Calculated properties

HSE06 run on Ge2Sb2SeTe4 (Cm), (010) surface, 8.9 Å film finished: ionization potential = 4.98 eV
vdW-DF2 run on CdHg6Te7 (R3m), neutral Hg interstitial, 42-atom cell, from the pure elements (remark: doubtful: it includes the strain energy of another functional's geometry) finished: formation energy = 2.66 eV
PBEsol+DMFT run on Ba2BiTaO6 (R-3), Pd substituting for Bi, 1 in 4 finished: largest lasting moment of a d shell in the paramagnet = 1.509 μB, largest instantaneous moment of a d shell = 1.625 μB
HSEsol run on AgCuAlInTe4 (I-4) finished: computed band gap = 1.02 eV
PET-OMat-S (machine-learned potential) run on Ti6C3N2 (C2/m), (110) surface, 4.3 Å film finished: surface energy = 2.53 J/m2
LDA run on Au4Y2Mg3 (P-3m1), (10-10) facet, 16.4-Å-thick slab (remark: doubtful: the cells may differ in a second way, such as a distortion that only some of them made, so their differences needn't come from the stated change) finished: work function = 3.68 eV
HSE06 run on Ti5MoZn4 (P4/mmm), (110) surface, 8.9 Å film finished: work function = 4.43 eV
WC run on TiTaAl4 (Cmcm), (010) surface, 18.2 Å film finished: density of states within about 0.2 eV of the Fermi level = 0.479 states/eV per atom
LDA run on Bi3Y8SbTe4 (R-3m), neutral vacant tellurium site (Va(Te)) (site 1 of 2), 32-atom supercell finished: density of states within about 0.4 eV of the Fermi level = 0.449 states/eV per atom
r2SCAN run on vacancy-ordered double perovskite cesium zirconium chloride, neutral vacant cesium site (Va(Cs)), 36-atom supercell finished: computed widest gap near the Fermi level = 4.088 eV, computed gap between filled and empty levels = 0.000 eV [observed: Cs2ZrCl6 (Fm-3m): optical gap 4.77 eV (nanostructure, UV-visible absorption onset)]
r2SCAN run on InSc2N3 (C2/c), neutral vacant scandium site (Va(Sc)) (site 1 of 2), 36-atom supercell finished: mean outward shift of the defect site's first shell of neighbours = 0.147 Å, largest shift of a host atom = 0.158 Å
LDA run on GaIn4As4Sb (I-4m2), (100) facet, 6.5-Å-thick slab (remark: doubtful: the gap is so narrow that the bands may be crossed or inverted) finished: computed band gap = 0.05 eV
MACE-MPA-0 (machine-learned potential) run on FeN4 (P-1), (110) surface, 7.1 Å film finished: surface energy = 1.44 J/m2
HSE06 run on MnCr2 (P-3m1), (0001) facet, 12.2-Å-thick slab (remark: doubtful) finished: density of states within about 0.2 eV of the Fermi level = 0.532 states/eV per atom
PBEsol run on Pd3Fe (R-3m), (11-20) facet, 6.8-Å-thick slab finished: work function = 4.58 eV
r2SCAN run on Ni4CoFe5 (P4/mmm), (110) facet, 3.5-Å-thick slab finished: magnetic moment = 2.03 μB/atom